Computed values

- V2Ag3Zn (space group P4/mmm), on the lattice of V2Pt3Zn: PBEsol out-of-plane (c-axis) ρλ product 18.17 10⁻¹⁶ Ω m²
- ScGeNO2 (space group #74): MACE-MPA-0+D3(BJ) (machine-learned potential) lowest optical phonon frequency at Γ (imaginary shown as negative) -173.1 1/cm
- Cs3RbAu2As2 (space group #6): r2SCAN (remark: without LO-TO splitting) highest-frequency Γ mode without LO–TO splitting 202 1/cm
- Y2LuGaN (space group #123): PET-MAD-S 1.6 (machine-learned potential) incompressibility 83 GPa
- Ba6Sr2MgCa3 (space group #44): PET-OMAD-S (machine-learned potential) modulus of rigidity (Hill average) 4.95 GPa, E_Hill 12.80 GPa, highest Γ-point phonon frequency of the simulation cell 130.9 1/cm, mixing energy relative to Ba2SrCa and Ba2MgCa in the F-43m structure 11.36 meV per atom, VRH Poisson's ratio 0.292, longitudinal sound speed in the polycrystalline material 2.268 km s⁻¹
- NaCl-type SrO: WC average volume per atom 16.8 Å³/atom [experiment: volume = 17.01 Å³/atom (diffraction)]
- BaCu2SiS4 (space group #121): r2SCAN (remark: without LO-TO splitting) highest-frequency Γ mode without LO–TO splitting 513 1/cm
- γ-GaSe, +2% uniaxial strain along [1-100]: HSE06+D3 average volume per atom 25.2 Å³/atom [experiment: unstrained GaSe (P63/mmc): volume = 24.13 Å³/atom (diffraction)]
- Ta2Ge (space group I4/mmm): PBEsol (remark: without LO-TO splitting) highest-frequency Γ mode without LO–TO splitting 197 1/cm
- HfTiSi (space group #129): r2SCAN lowest optical phonon frequency at Γ (imaginary shown as negative) 109.4 1/cm
- Co3N (space group #182): PBEsol unit-cell edge length a 4.465 Å, unit-cell edge length c 4.273 Å, crystal density 8.587 g/cm³, avg. NN distance rNN 1.847 Å, shortest N nearest-neighbour distance 1.847 Å, maximum first-shell bond length around nitrogen 1.847 Å [experiment: Co3N (hexagonal close-packed): density = 7.92 g/cm³]
- VSi (space group #62), on the lattice of TiSi: HSE06 density of states within about 0.2 eV of the Fermi energy 0.587 states/eV per atom
- NaLi3TiS4 (space group #215): PET-OMat-S (machine-learned potential) enthalpy of formation -1.34 eV/atom
- Tl2BiOF5 (space group I4mm), on the lattice of Cs2BiOF5: PBEsol (remark: without LO-TO splitting) highest-frequency Γ mode without LO–TO splitting 658 1/cm
- HfAuAl (space group F-43m), -0.5% biaxial strain in the (001) plane: DD-r²SCANH calculated min. direct gap 1.139 eV
- ScAuS2 (space group #166): vdW-DF3-opt1 enthalpy of formation -1.32 eV/atom
- Ag3SnF7 (space group #8): PBEsol lowest optical phonon frequency at Γ (imaginary shown as negative) 24.88 1/cm
- zinc-blende AlP: LDA average volume per atom 20.1 Å³/atom
- GeSi (space group #129), on the lattice of PdSi: r2SCAN density of states within about 0.4 eV of the Fermi energy 0.341 states/eV per atom
- V2GaC (space group #160): LAK (remark: doubtful: it includes the strain energy of another functional's geometry) enthalpy of formation -0.55 eV/atom
- Mg2Zn2STe3 (space group #25), +3% uniaxial strain along [100], other dimensions held: PBEsol (remark: without LO-TO splitting) highest-frequency Γ mode without LO–TO splitting 325 1/cm
- Sc4PdAg (space group #65): MACE-MPA-0 (machine-learned potential) lowest optical phonon frequency at Γ (imaginary shown as negative) 33.36 1/cm
- BiAlF6 (space group #148), at 16 GPa: PBEsol+D3 (remark: without LO-TO splitting) highest-frequency Γ mode without LO–TO splitting 667 1/cm
- GaAl3N3As (space group #6), +0.8% uniaxial strain along [100]: r²SCAN+D4 density of states within about 0.2 eV of the Fermi energy 0.045 states/eV per atom, total energy per atom referenced to zero strain 0.620 meV per atom, uniaxial tensile stress (negative in compression) 1.990 GPa